First-principles data

Calculations on monoclinic aluminum niobate (C2/m) ([100], [010] shear strain component = +1.5%) with HSE yield a theoretical min. direct gap of 5.473 eV, an elastic strain energy of 0.542 meV atom⁻¹ and a shearing stress of 0.992 GPa.
Calculations on Pt3 Si3 Ti2 Zr1 (P3m1) ((0001) plane strained biaxially by +1%) with HSE yield a lattice strain perpendicular to the (0001) planes of -0.739 %.
With GGA-PBEsol, we obtain for cadmium orthogermanate (Pbam) (fixed Cd$_{2}$SnO$_{4}$ cell) a bulk elastic modulus of 99 GPa.
Calculations on S2 Se2 V1 Zr1 (P$\bar{6}$m2) (fixed MoVS$_{2}$Se$_{2}$ cell) with HSEsol yield a max. atomic spin moment m$_{s}$ of 1.178 Bohr magnetons.
With optPBE-vdW, we obtain for L12 Fe3Ga (Pm-3m) (-1.5% uniaxial strain along [111]) a N(E) within ~0.2 eV of E$_{F}$ of 0.536 states/eV per atom, a Fermi-surface average of v$_{F}$ of 2.728 10⁵ m/s, a degree of spin polarisation around E$_{F}$ of -25.22 %, a max. atomic spin moment m$_{s}$ of 2.348 Bohr magnetons, an elastic strain energy of 2.569 meV atom⁻¹ and an applied uniaxial stress (σ > 0 for tension) of -4.283 GPa. In the lab, unstrained Fe3Ga (Fm-3m) shows an ordered moment of 1.7 μB (for Fe).
With r²SCAN, we obtain for Ge1 Zn3 (P6$_{3}$/mmc) (fixed Cu$_{3}$Ge cell) a N(E) within ~0.2 eV of E$_{F}$ of 0.316 states/eV per atom.
Calculations on palmierite-type strontium orthovanadate ((0001) plane strained biaxially by -1.5%) with HSE yield an average volume per atom of 13.9 Å³/atom. In experiments on unstrained Sr3V2O8 (R-3m), the volume is 14.10 Å³/atom (diffraction).
With AM05, we obtain for Ag1 Co3 Ni2 Ta2 (Cmmm) (remark: doubtful: it includes the strain energy of another functional's geometry) a ΔH$_{f}$ of -0.14 eV/atom.
With GGA-PBEsol, we obtain for Co1 Nd2 O4 (I4/mmm) a max. atomic spin moment m$_{s}$ of 2.728 Bohr magnetons.
With HSE, we obtain for Ge1 K2 Se4 Zn1 (P4/nbm) an average volume per atom of 27.0 Å³/atom.
Calculations on Ag1 Co4 Ni3 (P3m1) with PET-OMat-S (machine-learned potential) yield a bulk elastic modulus of 176 GPa.
With GGA-PBEsol, we obtain for aluminum monoxide (P4$_{1}$2$_{1}$2) (fixed GaO cell) a bulk elastic modulus of 81 GPa.
With r²SCAN+SOC, we obtain for ZnSiSe (P3m1) (on the lattice of ZnGeSe) a theoretical energy band gap of 0.00 eV.
With HSE06+D3, we obtain for O1-NiO2 (P-3m1) (+3% uniaxial strain along [0001], other dimensions held) a theoretical energy band gap of 2.76 eV.
Calculations on CsPbBr3 (Cmcm) (+2% uniaxial strain along [100], other dimensions held) with HSE yield a theoretical energy band gap of 3.60 eV.
Calculations on Pb4 S1 Se2 Te1 (C2/m) ((001) plane strained biaxially by -0.75%) with r²SCAN yield a maximum first-shell bond length around sulfur of 3.059 Å and a lattice strain perpendicular to the (001) planes of 0.595 %.
With HSEsol, we obtain for Al2 Ni1 Ru4 W1 (R$\bar{3}$m) ((10$\bar{1}$0) plane strained biaxially by +1.2%) a theoretical energy band gap of 0.00 eV.
Calculations on Zr4NiPdGe2Si2 (Cm) with r²SCAN yield an average Pd-site bond length (4 nearest neighbors) of 2.450 Å.
Calculations on Au1 Cu2 Sn4 (C2/m) with GGA-PBEsol yield a Debye temperature from elastic constants of 199.3 K.
Calculations on CoNiGeSi (Pm) (-0.5% biaxial strain in the (001) plane) with r²SCAN yield a N(E) within ~0.2 eV of E$_{F}$ of 0.318 states/eV per atom, an elastic strain energy of 0.662 meV atom⁻¹ and an average in-plane normal stress (+ tensile, − compressive) of -1.590 GPa.
With HSE, we obtain for Ba2 Mo1 O6 Pb1 (C2/m) a theoretical energy band gap of 2.29 eV.
Calculations on Ag1 Zn5 (Cmmm) with PET-OMAD-S (machine-learned potential) yield a ΔH$_{f}$ of -0.03 eV/atom.
With GGA-PBEsol, we obtain for B4 Co1 Fe7 (Amm2) an average volume per atom of 8.6 Å³/atom.
Calculations on Sc2Rh4ZnAl (R-3m) with HSEsol yield an average volume per atom of 14.4 Å³/atom.